DFT results

SiSe2 [I-42d] / PET-MAD-S 1.6+D3(BJ) (machine-learned potential) / bulk modulus B$_{0}$: 29 GPa
CoAg [R-3m], at 2 GPa / DFT-PBEsol / atomic volume: 13.5 Å^3/atom
Al$_{4}$CoRh$_{2}$Ag [R$\bar{3}$m, #166] / DFT-PBEsol / electronic density of states near the Fermi level (within about 0.2 eV): 0.525 states/eV per atom
SnZrSr$_{2}$O$_{6}$ [C2/m, #12] / DFT-r2SCAN / density: 5.877 g/cm³ / average nearest-neighbour interatomic distance: 2.153 Å / unit-cell parameter a: 9.970 Å / b lattice parameter: 5.773 Å / lattice parameter c: 5.799 Å / β (conventional cell): 125.4 degrees
Au$_{5}$Mo [P2/m, #10], (001)-plane biaxial strain: +1.6%, cell clamped out of plane / DFT-PBEsol / electronic density of states near the Fermi level (within about 0.4 eV): 0.753 states/eV per atom / largest local spin magnetic moment μ$_{spin}$: 1.535 μ_B / total energy per atom referenced to zero strain: 8.636 meV per atom / mean in-plane stress (negative in compression): 5.100 GPa
ordered Ga$_{0.25}$Al$_{0.75}$P [P$\bar{4}$3m, #215] / DFT-PBEsol / atomic volume: 20.4 Å^3/atom
Ti$_{5}$Si [Cmmm, #65] / MACE-MPA-0 (machine-learned potential) / isotropic shear modulus μ (Hill approximation): 28.03 GPa / Hill Young's modulus E$_{H}$: 78.21 GPa / Poisson's ratio (Voigt–Reuss–Hill average): 0.395 / longitudinal sound velocity v$_{l}$ (polycrystalline): 5.928 km/s / polycrystalline shear wave velocity: 2.469 km/s / Debye temperature Θ$_{D}$ from the average sound velocity: 329.3 K
AlZn$_{2}$Au$_{4}$ [I4/mmm, #139], +1.6% isotropic strain within the (001) plane / DFT-r2SCAN / electronic density of states near the Fermi level (within about 0.2 eV): 0.281 states/eV per atom / mean in-plane stress (negative in compression): 0.926 GPa
C$_{4}$H$_{15}$B$_{11}$Br$_{6}$Pb [P$\bar{1}$, #2] / rVV10 (remark: doubtful) / hole effective mass (harmonic mean over directions): 4.080 m_0
SnCr$_{6}$P [Pm$\bar{3}$, #200] / DFT-PBEsol / bulk modulus B$_{0}$: 186 GPa
SeO2 [P212121], at 2 GPa / r2SCAN+D3(BJ) / calculated E$_{g}$^dir: 3.824 eV
Co$_{3}$Si [P6$_{3}$/mmc, #194], uniaxial strain ε = +3% along [0001] / BEEF-vdW / electronic density of states near the Fermi level (within about 0.2 eV): 1.193 states/eV per atom / total energy per atom referenced to zero strain: 11.05 meV per atom / uniaxial stress (tension positive): 11.20 GPa
TaTi$_{4}$Ge$_{5}$ [P4/mmm, #123] / SCAN / reflectivity R(λ = 589 nm): 64.65 % / n(589 nm): 2.802 / extinction coefficient at 589 nm: 4.154 / extinction coefficient at 193 nm: 2.803
Cu$_{6}$PtNi [P4/nmm, #129] / SevenNet-0 (machine-learned potential) / atomic volume: 12.2 Å^3/atom
PdTiSi [P4/nmm, #129] / DFT-PBEsol / lowest q = 0 optical phonon frequency ν$_{opt}$ (minus sign if imaginary): 69.36 1/cm / reflectivity R(λ = 589 nm): 54.69 % / n(589 nm): 2.664 / extinction coefficient at 589 nm: 3.177 / n(193 nm): 1.580 / extinction coefficient at 193 nm: 2.236
ordered Ti$_{0.8}$Zr$_{0.2}$Te$_{2}$ [P$\bar{3}$m1, #164] / r2SCAN+rVV10 (remark: doubtful: it includes the strain energy of another functional's geometry) / formation energy per atom: -0.87 eV atom⁻¹
CdBr2, sheet, +2% uniaxial strain in its plane, at right angles to a shortest lattice vector / DFT-r2SCAN / calculated bandgap: 3.88 eV
OsCoCa$_{2}$O$_{6}$ [I4/m, #87] / DFT-PBEsol / density: 6.389 g/cm³ / average nearest-neighbour interatomic distance: 2.020 Å / unit-cell parameter a: 5.290 Å / lattice parameter c: 7.900 Å / mean distance d$_{avg}$ of the 12 nearest atoms from the Ca site: 2.711 Å
SnPb$_{3}$Se$_{4}$ [I4/mmm, #139] / DFT-PBEsol / reflectivity R(λ = 589 nm): 59.68 % / n(589 nm): 5.890 / extinction coefficient at 589 nm: 3.310 / n(193 nm): 1.087 / extinction coefficient at 193 nm: 1.374
Sn$_{5}$Ba [P6/mmm, #191] / DFT-HSE06 / calculated bandgap: 0.00 eV [lab value: band gap 0 eV (a metal, no gap)]
BaScB2O6 [R-3], +2% uniaxial strain along [1-100] / DFT-PBEsol / electronic density of states near the Fermi level (within about 0.2 eV): 0.556 states/eV per atom / total energy per atom referenced to zero strain: 1.860 meV per atom / uniaxial stress (tension positive): 2.458 GPa
NiV$_{5}$ [P6$_{3}$/mmc, #194] / DFT-PBEsol / electronic density of states near the Fermi level (within about 0.4 eV): 1.189 states/eV per atom
Ag2CoSnS4 [I-4], +0.5% biaxial strain in the (001) plane / DFT-r2SCAN / unit-cell parameter a: 5.795 Å / lattice parameter c: 10.76 Å / density: 4.794 g/cm³ / average nearest-neighbour interatomic distance: 2.368 Å / d$_{min}$(Co–first shell): 2.279 Å / first-shell Co bond distance (max.): 2.279 Å
Ni$_{4}$PtFe [C2/m, #12], +3.6% [001]/[010] shear strain / PET-OMat-S (machine-learned potential) / total energy per atom referenced to zero strain: 6.226 meV per atom / σ$_{shear}$: 4.693 GPa